Crystal	Space group	System	experiment	Functional	Result
zinc-blende ZnS	F-43m	at 6 GPa	ZnS (F-43m) at ambient pressure: volume = 19.78 Å³/atom (diffraction)	WC	volume per atom 18.0 Å³ per atom
LaB6 (lanthanum boride)	No. 221	-	-	PBEsol+SOC	density of states within about 0.2 eV of the Fermi energy 0.129 states/eV per atom